First-principles data

magnesium chromite (space group No. 141) | DFT (PBEsol) | unit-cell parameter a 5.927 Å | lattice parameter c 8.106 Å; vs experimental value: a = 5.892, c = 8.317 Å (diffraction)
zincblende beryllium selenide (space group No. 216), phosphorus incorporated on the selenium sublattice, 1 out of 27 | DFT (PBEsol) | unit-cell parameter a 5.126 Å | ⟨d_NN⟩ (dopant site, 4-fold coordination) 2.130 Å | ΔV_atom/V_atom -0.479 %